With SCAN, we obtain for ordered AgCl0.75Br0.25 in P4/mmm, No. 123 a calculated energy gap of 0.6 eV.

With PET-MAD-S 1.6 (machine-learned potential), we obtain for ordered Mg0.5Zn0.5 in Pm-3m, No. 221 (at 5 GPa) a mean atomic volume of 16 Å³/atom.

Calculations on MnRu2CoGe2 in P3m1, No. 156 (on the lattice of MnFe2CoGe2) with PBEsol yield a magnetic moment of 0.7 μB/atom.

Calculations on InAlAsP in Pmm2, No. 25 with PBE (remark: without LO-TO splitting) yield a maximum zone-center phonon frequency (no LO-TO splitting) of 383 1/cm.

With PBE, we obtain for ScHf3Al12 in P4mm a formation enthalpy of -0.4 eV/atom.

Calculations on MgCdZn4O6 in P3m1, No. 156 (+0.5% uniaxial strain along [1-100]) with PBEsol yield a strain energy E_s of 0.090 meV atom⁻¹ and a tension-positive uniaxial stress of 0.499 GPa.

Calculations on Cs2CuF6 in Fm-3m, No. 225 (-4.5% biaxial strain in the (001) plane) with PBEsol yield a maximum local spin moment of 0.439 Bohr magnetons and an average in-plane stress (tensile positive) of -0.970 GPa.

Calculations on CsGaO2 in Fd-3m, No. 227 (at 10 GPa) with PET-MAD-S 1.6 (machine-learned potential) yield a mean atomic volume of 17 Å³/atom.

With PBE, we obtain for VReIr6 in P-6m2, No. 187 (+1.5% biaxial strain in the (10-10) plane) a near-Fermi-level density of states (DOS, window half-width ≈ 0.2 eV) of 0.702 states/eV per atom, a strain energy E_s of 13.49 meV atom⁻¹ and an average in-plane stress (tensile positive) of 9.869 GPa.

Calculations on PtCrO2 in C2/m with PET-OMat-S (machine-learned potential) (remark: doubtful) yield a bulk modulus B of 182 GPa.

Calculations on Fe2Co2PtNi7 in Pmm2, No. 25 (+4.5% biaxial strain in the (001) plane, other dimensions held) with PET-OMat-S (machine-learned potential) yield a strain energy E_s of 54.37 meV atom⁻¹ and an average in-plane stress (tensile positive) of 15.39 GPa.

With PBE, we obtain for Ga10P8SbAs in Pm, No. 6 (remark: doubtful: the gap is so narrow that the bands may be inverted) a hole effective mass (harmonic mean over directions) of 0.167 m_0.

Calculations on BaAg2PAs in I4mm, No. 107 with LDA yield a mean atomic volume of 21 Å³/atom.

Calculations on an isolated sheet of ordered GeSe1.5S0.5 (on the lattice of Sn2Se3S) with LDA yield an IP of 6.4 eV.

With SevenNet-0+D3(BJ) (machine-learned potential), we obtain for ZnCl2 in P42/nmc a bulk modulus B of 17 GPa. In experiments on ZnCl2 (low-pressure phase), the bulk modulus is 15.1 GPa.

With PBEsol, we obtain for LiFe2ZnAs2 in Pmma, No. 51 a first-shell As bond distance (max.) of 2.776 angstrom.

With PBE+D3(BJ), we obtain for W3MoS8 in Imm2 (-2% biaxial strain in the (010) plane) (remark: doubtful) a conduction-band effective mass of 0.48 m_0.

Calculations on GeSi3O8 in P3 (-1.5% biaxial strain in the (0001) plane) with PET-OMAD-S (machine-learned potential) yield a mean atomic volume of 16 Å³/atom.

Calculations on ScGe2SbTe5 in P3m1, No. 156 with PBE yield a hole effective mass (harmonic mean over directions) of 0.132 m_0.

Calculations on GaAl5As6 in P3m1, No. 156 with PBEsol yield a conduction-band effective mass of 0.09 m_0.

With PBE, we obtain for antiperovskite Mn3GaC in Pm-3m, No. 221 (spins ferromagnetic) a near-Fermi-level density of states (DOS, window half-width ≈ 0.4 eV) of 0.887 states/eV per atom, a spin polarization near the Fermi level of -32.00 % and a maximum local spin moment of 1.413 Bohr magnetons. In experiments on Mn3GaC (Pm-3m), the ordered moment is 1.8 μB (for Mn, in the antiferromagnetic state, by neutron diffraction).

Calculations on Mn2Fe3Pt4Ni3 in Amm2, No. 38 (+3% uniaxial strain along [001]) with PBE yield a mean atomic volume of 13 Å³/atom.

With Stillinger-Weber (force field), we obtain for Cd2ZnS2Se in Imm2, No. 44 a mean atomic volume of 24 Å³/atom.

Calculations on δ-NbN with PBE yield a near-Fermi-level density of states (DOS, window half-width ≈ 0.2 eV) of 0.426 states/eV per atom and a Fermi velocity averaged over the Fermi surface of 9.062 10⁵ m/s.